{"compound": "C3Hf8N2", "space_group": "C2/m, No. 12", "method": "DFT (r2SCAN)", "V/N [Å³ per atom]": 14.8}
{"compound": "CsCl-type LaCd", "space_group": "Pm-3m", "method": "DFT (r2SCAN)", "V/N [Å³ per atom]": 30.4, "expt.": "volume = 29.89 Å³/atom (diffraction)"}
{"compound": "CaGa2Mg4", "space_group": "P42/mnm, No. 136", "method": "DFT (r2SCAN)", "V/N [Å³ per atom]": 22.5}
{"compound": "Ga7GeSr2", "space_group": "P-4m2, No. 115", "method": "DFT (r2SCAN)", "V/N [Å³ per atom]": 21.3}
{"compound": "AsFeTi", "space_group": "Pnma, No. 62", "method": "DFT (r2SCAN)", "V/N [Å³ per atom]": 14.1}
{"compound": "rock salt yttrium monocarbide", "method": "DFT (r2SCAN)", "V/N [Å³ per atom]": 16.5}
{"compound": "InMg2N", "space_group": "P63/mmc, No. 194", "method": "hybrid DFT (HSE06)", "V/N [Å³ per atom]": 17.1}
{"compound": "AlCo2Fe", "space_group": "Fm-3m, No. 225", "method": "DFT (r2SCAN)", "V/N [Å³ per atom]": 11.3}
{"compound": "ScTaN2", "space_group": "P63/mmc", "method": "DFT (r2SCAN)", "V/N [Å³ per atom]": 10.7}
{"compound": "CrGeO4", "space_group": "C2/m", "method": "r2SCAN+U", "V/N [Å³ per atom]": 9.5}
{"compound": "TaV2C", "space_group": "Cmcm", "method": "DFT (r2SCAN)", "V/N [Å³ per atom]": 12.6}
{"compound": "O8PbW2", "space_group": "P2/c, No. 13", "method": "hybrid DFT (HSE06)", "V/N [Å³ per atom]": 13.0}
{"compound": "CaAs", "space_group": "P-62m", "method": "r2SCAN+rVV10", "V/N [Å³ per atom]": 26.0, "expt.": "volume = 26.39 Å³/atom (diffraction)"}
{"compound": "lanthanum chromium borate", "space_group": "R32, No. 155", "method": "r2SCAN+U", "V/N [Å³ per atom]": 10.0}
{"compound": "lanthanum ditelluride", "space_group": "Pma2, No. 28", "method": "DFT (r2SCAN)", "V/N [Å³ per atom]": 32.6, "expt.": "LaTe2 (P4/nmm): volume = 31.74 Å³/atom (diffraction)"}
{"compound": "AgInSiTe4", "space_group": "I-4, No. 82", "method": "r2SCAN+rVV10", "V/N [Å³ per atom]": 33.1}
{"compound": "Ti4TaOs", "space_group": "C2/m", "method": "DFT (r2SCAN)", "V/N [Å³ per atom]": 16.4}
{"compound": "Hg8In", "space_group": "I4/mmm", "method": "vdW-DF-cx", "V/N [Å³ per atom]": 24.6}
{"compound": "zinc blende cobalt(II) oxide", "space_group": "F-43m, No. 216", "method": "r2SCAN+U", "V/N [Å³ per atom]": 11.9, "expt.": "CoO (Fm-3m): volume = 9.65 Å³/atom (diffraction)"}
{"compound": "BaFe2OS2", "space_group": "Pmmn, No. 59", "method": "DFT (r2SCAN)", "V/N [Å³ per atom]": 20.3}
{"compound": "Ag2Cu2S4Ti", "space_group": "I-42m, No. 121", "method": "r2SCAN+rVV10", "V/N [Å³ per atom]": 19.5}
{"compound": "KO2Y", "space_group": "R-3m, No. 166", "method": "DFT (r2SCAN)", "V/N [Å³ per atom]": 16.0}
{"compound": "Fe(SO4)F", "space_group": "C2/c", "method": "r2SCAN+U", "V/N [Å³ per atom]": 11.9}
{"compound": "KLiO2Zn", "space_group": "C2/m, No. 12", "method": "DFT (r2SCAN)", "V/N [Å³ per atom]": 12.7}
{"compound": "GePt2", "space_group": "I4/mmm, No. 139", "method": "DFT (r2SCAN)", "V/N [Å³ per atom]": 16.6}
{"compound": "PtRb2Sb", "space_group": "Cmcm, No. 63", "method": "r2SCAN+rVV10", "V/N [Å³ per atom]": 33.5}
{"compound": "Al2O4Ra", "space_group": "P6322, No. 182", "method": "DFT (r2SCAN)", "V/N [Å³ per atom]": 15.4}
{"compound": "CrHoO6Te", "space_group": "P-31c, No. 163", "method": "r2SCAN+U", "V/N [Å³ per atom]": 12.1}
{"compound": "ErGe6Mn6", "space_group": "P6/mmm, No. 191", "method": "DFT (r2SCAN)", "V/N [Å³ per atom]": 14.5}
{"compound": "CoIn", "space_group": "P6/mmm", "method": "DFT (r2SCAN)", "V/N [Å³ per atom]": 17.7}
{"compound": "AuGeTe", "space_group": "P213", "method": "DFT (r2SCAN)", "V/N [Å³ per atom]": 23.5}
{"compound": "ScHf2Sb", "space_group": "I-4", "method": "DFT (r2SCAN)", "V/N [Å³ per atom]": 22.7}